Al$_{4}$P$_{3}$As (space group Cm, #8) | PBEsol | hole effective mass m$_{h}$* harmonically averaged over directions: 0.316 m0 | Voigt–Reuss–Hill shear modulus: 44.14 GPa | Young's modulus (Voigt–Reuss–Hill average): 112.5 GPa
Sr$_{5}$Cd$_{4}$Al (space group P4/mmm, #123) | PBEsol | lowest optical-branch frequency at the BZ center (negative for an imaginary mode): 33.92 cm-1
GeSi3O8 (space group Immm), -1.5% biaxial strain in the (001) plane | HSE06@PBE | computed lowest direct band-gap energy E$_{dir}$: 6.187 eV
W$_{3}$MoO$_{12}$ (space group Pmmm, #47) | MACE-MPA-0 (machine-learned potential) | mean atomic volume: 14.4 Å³ per atom
ScInAlN3 (space group P3m1) | HSE06 | computed E$_{g}$: 2.94 eV
tetragonal PbTiO3 (space group P4mm), +2% biaxial strain in the (110) plane | GW (G0W0 from PBE) | computed lowest direct band-gap energy E$_{dir}$: 4.541 eV
rutile-type copper(II) fluoride (space group P4$_{2}$/mnm, #136), biaxial ε$_{∥}$ = +1.2%, (001) plane | MACE-MPA-0 (machine-learned potential) | mean atomic volume: 11.9 Å³ per atom [measured: unstrained CuF2 (P21/c): volume 11.45 Å³/atom (diffraction)]
Sn$_{3}$C$_{2}$Ge (space group P3m1, #156) | PET-OMat-S (machine-learned potential) | Voigt–Reuss–Hill shear modulus: 34.19 GPa | Young's modulus (Voigt–Reuss–Hill average): 88.89 GPa | elastic stiffness constant C$_{11}$: 113.8 GPa | elastic stiffness constant C$_{12}$: 37.13 GPa | elastic stiffness constant C$_{13}$: 60.36 GPa | elastic stiffness constant C$_{33}$: 133.5 GPa
Pb6SSe2Te3 (space group C2/m) | rev-vdW-DF2 | computed lowest direct band-gap energy E$_{dir}$: 0.385 eV
Mn$_{4}$Al$_{11}$ (space group P$\bar{1}$, #2), biaxial ε$_{∥}$ = +2.4%, (100) plane | PBE | distance from aluminum to the furthest atom in its first coordination sphere: 3.021 Å | strain along the (100) plane normal: -1.294 %
HfSSe (space group P3m1, #156), biaxial ε$_{∥}$ = -1.2%, (0001) plane | WC | computed E$_{g}$: 0.26 eV
VTi2C2N (space group P-3m1) | PET-OMAD-S (machine-learned potential) | bulk elastic modulus: 276 GPa